First-principles data

rhombohedral InAlY2N4 [#160] | PBEsol | cell parameter a: 3.289 Å | unit-cell parameter c: 31.72 Å
monoclinic Al2Ga3In3N8 [#8], neutral In vacancy defect (site 3 of 3), 32 atoms per supercell | PBE | net spin magnetic moment per cell: 3 Bohr magnetons | maximum atom-resolved spin moment: 0.540 Bohr magnetons
tetragonal In2CaSi2 [#99] | LDA (remark: doubtful) | N(E) within ~0.4 eV of E_F: 0.186 states/eV per atom
HfTiN2 [P4/mmm], (110) surface, 8.8 Å film | PBEsol | vacuum work function: 2.38 eV
PAsO4 [Pnma] | rev-vdW-DF2 | cell volume per atom: 12.5 A^3/atom; vs measured: volume 12.71 Å³/atom (diffraction)
rhombohedral Cs2O(11-20) slab [#166], d_slab = 4.3 Å | HSE06@PBE | ionization potential: 3.15 eV
Al5In3N8 [Cm] | PBE | mass per unit volume: 4.926 g cm⁻³ | avg. NN distance r_NN: 1.951 Å | cell parameter a: 11.43 Å | length of lattice vector b: 6.560 Å | unit-cell parameter c: 5.319 Å | lattice angle β of the conventional cell: 90.25 degrees
trigonal ScGe2SbTe5 [#156], neutral Sb vacancy defect, 36 atoms per supercell | rVV10 (remark: doubtful) | net spin magnetic moment per cell: 0.487 Bohr magnetons | maximum atom-resolved spin moment: 0.038 Bohr magnetons
MgLuLi2 [Fm-3m] | WC (remark: doubtful: it includes the strain energy of another functional's geometry) | E_form: 0.13 eV per atom
tetragonal Nb2CaBaO6 [#99] | PBE | cell volume per atom: 13.7 A^3/atom
trigonal InLiTe2(11-20) slab [#156], d_slab = 4.5 Å | PET-MAD-S 1.6 (machine-learned potential) | surface energy: 0.22 J m⁻²
orthorhombic Hf2Te2H3F [#69] | PBE | N(E) within ~0.4 eV of E_F: 0.262 states/eV per atom